Computed values

Compound  Symmetry  System  Method  Remark  Result  experimental value
GeSi5N8  Pm  +0.75% biaxial strain in the (001) plane  PET-OMat-S (machine-learned potential)  -  elastic strain energy 1.604 meV/atom; mean in-plane stress σ_∥ (positive = tensile) 3.114 GPa  -
Co2PtNiSi4  Pm, #6  (001) plane strained biaxially by -1%  PBEsol  -  N(E) within ~0.2 eV of E_F 0.248 states/eV per atom; elastic strain energy 2.949 meV/atom; mean in-plane stress σ_∥ (positive = tensile) -3.744 GPa  -
BiP3Se2Te4  Imm2, #44  -  r2SCAN  -  volume 25.8 Å^3/atom  -
ferberite (FeWO4)  P2/c  +1.6% uniaxial strain along [001]  BLYP  -  magnetic moment 0.67 μB per atom  -
W2GeSi3  Amm2  -  PBEsol  -  a-axis length 4.563 Å; unit cell dimension b 4.567 Å; unit-cell parameter c 7.904 Å; density 10.58 g/cm3; ⟨d_NN⟩ 2.607 Å; shortest W nearest-neighbour distance 2.606 Å  -
CsLi2CuS2  P-6m2, #187  -  PBEsol  -  volume 22.0 Å^3/atom  -
La4InSnGe4  P4/m  -  SevenNet-0 (machine-learned potential)  -  B_0 58 GPa  -
ordered Al0.75Ga0.25As  P-43m, #215  (111) plane strained biaxially by +3%  SevenNet-l3i5 (machine-learned potential)  -  elastic strain energy 16.43 meV/atom; mean in-plane stress σ_∥ (positive = tensile) 3.580 GPa  -
ordered BaZr0.5Ti0.5O3  Pmm2, #25  (001) plane strained biaxially by +2%  PBE  -  theoretical smallest direct gap 2.612 eV  -
YLuIn2O6  I-42m  -  MACE-MPA-0+D3(BJ) (machine-learned potential)  -  min. optical phonon freq. at Γ (imag. as negative) -273.8 cm^-1  -
InGa2N3  P63mc, #186  -  r2SCAN  -  θ_D from elastic constants 516.2 K  -
EuAl2Si2  P-3m1, #164  -  PBE  -  magnetic moment 1.37 μB per atom  saturation moment per atom = 1.4 μB (single crystal, in a saturating field, 2 K, SQUID magnetisation)
Cu6ZnBi  Pmm2  -  PBE  -  volume 14.5 Å^3/atom  -
ScGaSi2O7  C2, #5  -  PBEsol  -  density 3.923 g/cm3; ⟨d_NN⟩ 1.706 Å; a-axis length 6.331 Å; unit cell dimension b 8.307 Å; unit-cell parameter c 4.654 Å; conventional unit-cell parameter β 102.0 degrees  -
Mo3Ag  Pm-3n, #223  -  PBE  -  B_0 223 GPa  -
Ta4PI  P4mm, #99  -  optB88-vdW  doubtful  N(E) within ~0.2 eV of E_F 0.628 states/eV per atom  -
PbFe2TiO6  R3, #146  -  SevenNet-l3i5 (machine-learned potential)  -  C44 36.02 GPa; ν_VRH 0.343; polycrystalline longitudinal sound velocity 5.521 km/s; isotropic aggregate V_S 2.698 km/s; θ_D from elastic constants 394.2 K  -
TaWN2  Pmm2, #25  (001) plane strained biaxially by -1.5%  r2SCAN  -  N(E) within ~0.4 eV of E_F 0.379 states/eV per atom; elastic strain energy 12.48 meV/atom; mean in-plane stress σ_∥ (positive = tensile) -12.84 GPa  -
L10 FePt  P4/mmm  at 1.5 GPa  SCAN  -  N(E) within ~0.2 eV of E_F 0.614 states/eV per atom; mean Fermi speed 5.409 10⁵ m/s; spin polarization ratio near the Fermi energy -54.48 %; largest single-site spin moment (m_max) 3.261 μ_B  FePt (P4/mmm): ordered moment = 2.8 μB (for Fe, by neutron diffraction, on a bulk sample)
Na3AuO  Pm-3m, #221  -  PW91  -  theoretical electronic band gap 1.04 eV  -
half-Heusler DyPtBi  -  (001) plane strained biaxially by -1.5%  PBE  doubtful: the cells may be in different spin or electronic states, so their differences needn't come from the stated change  N(E) within ~0.2 eV of E_F 2.087 states/eV per atom; mean Fermi speed 0.770 10⁵ m/s; spin polarization ratio near the Fermi energy -88.88 %; largest single-site spin moment (m_max) 4.646 μ_B; elastic strain energy -29.23 meV/atom  -
TiSiC2  P63mc  -  PBE  -  hole effective mass (harmonic mean over directions) 0.691 mₑ  -
WTiS2Te2  P-6m2, #187  -  HSEsol  -  theoretical electronic band gap 0.00 eV  -
Li2BiAsF12  P-1, #2  ε_[001] = -0.5%, uniaxial  SevenNet-l3i5 (machine-learned potential)  -  elastic strain energy 0.028 meV/atom; tension-positive uniaxial stress -0.125 GPa  -
ordered Sc0.8Ga0.2N  R-3m, #166  lattice fixed to that of Sc4InN5  LDA  -  CBM effective mass 0.32 mₑ  -
AlIn2N3  P-3m1, #164  lattice fixed to that of AlSc2N3  HSE06  -  theoretical electronic band gap 2.84 eV  -
Co2ZrV2  I4/mmm, #139  -  PBE  doubtful: it includes the strain energy of another functional's geometry  formation energy from the elements 0.06 eV/atom  -
Fe2Ni3Zn  P4/mmm, #123  -  MS2  -  magnetic moment 1.16 μB per atom  -
Gd2SiWO8  I-4, #82  -  SCAN  -  magnetic moment 1.17 μB per atom  -
BiTaS2Se2  P3m1, #156  -  r²SCAN+rVV10  -  theoretical electronic band gap 0.00 eV  -
NbWS2Se2  Cm  -  PBE+D3(BJ)  -  a-axis length 12.20 Å; unit cell dimension b 3.297 Å; unit-cell parameter c 5.722 Å; density 7.284 g/cm3; ⟨d_NN⟩ 2.460 Å; conventional unit-cell parameter β 98.96 degrees  -
PtCu2Al  R3m, #160  -  r2SCAN  -  volume 13.0 Å^3/atom  -